DFT results

triclinic ScAl3O6 in No. 1; GGA-PBEsol; V/N: 13.7 A^3/atom
orthorhombic KPtAg in No. 74; r²SCAN; theoretical density: 8.96 g cm⁻³; energy above the lowest-energy combination of other phases: 5 meV/atom; atomization energy per atom: 3.30 eV atom⁻¹; electronic density of states at the Fermi level N(E_F): 0.20 per eV per atom
cubic Ti2TcPd in No. 225; GGA-PBE; theoretical density: 8.14 g cm⁻³; energy above the lowest-energy combination of other phases: -23 meV/atom; atomization energy per atom: 5.83 eV atom⁻¹; electronic density of states at the Fermi level N(E_F): 0.95 per eV per atom
monoclinic Sr2ScVO6 in No. 12; r²SCAN (remark: without LO-TO splitting); top zone-centre optical mode: 816 1/cm
orthorhombic Ag2MnCl4 in No. 65; HSE06+D3; ΔH_f: -1.07 eV atom⁻¹
CsCuO2 in Immm; r2SCAN+rVV10; V/N: 21.4 A^3/atom; vs measured: CsCuO2 (Cmcm): volume 21.59 Å³/atom (diffraction)
dmitryivanovite (monocalcium aluminate); HSE06, on the structure from r2SCAN, of the electrons alone, at long wavelengths; n_HSE06: 1.650; HSE06-calculated refractive-index anisotropy Δn: 0.026; vs measured: refractive index 1.643 (at 589 nm, single value), size of the birefringence 0.02 (single crystal, at 589 nm)
MgZrF6 in R-3; r2SCAN, of the electrons alone, at long wavelengths; n: 1.413; Δn: 0.001
Mg2MoTe2Cl4 in P3m1; an independent-particle absorption spectrum (r2SCAN+rVV10, shifted to HSE06's gap); birefringence at a wavelength of 589 nm: 1.070; real part of the complex refractive index at 589 nm: 3.16; calculated energy of the absorption threshold above the fundamental gap: 0.00 eV
hexagonal ThCuSi in No. 194; r²SCAN; energy width of the hyperbolic regime: 0.00 eV; chroma √(a*² + b*²): 3; L* colour parameter: 75; red–green coordinate a*: 3; b* (yellowness/blueness): 1; plasma energy (minimum over polarisation directions): 3.21 eV
Rb2KAu3Sb2 in R-3m; r2SCAN+rVV10 (remark: without LO-TO splitting); top zone-centre optical mode: 188 1/cm
tetragonal LiZrSi in No. 129; r²SCAN; ΔH_f: -0.59 eV atom⁻¹
monoclinic RbBe2F5 in No. 5; r²SCAN; ΔH_f: -3.42 eV atom⁻¹
orthorhombic LiB6C in No. 38; r²SCAN (remark: without LO-TO splitting); top zone-centre optical mode: 1501 1/cm
cubic Ga2SiF6 in No. 225; r2SCAN+rVV10; theoretical density: 3.67 g cm⁻³; energy above the lowest-energy combination of other phases: 132 meV/atom; atomization energy per atom: 4.43 eV atom⁻¹
Cs2Zn10P3Br13 in Pc; HSE06; calculated minimum vertical gap between the valence and conduction bands: 3.27 eV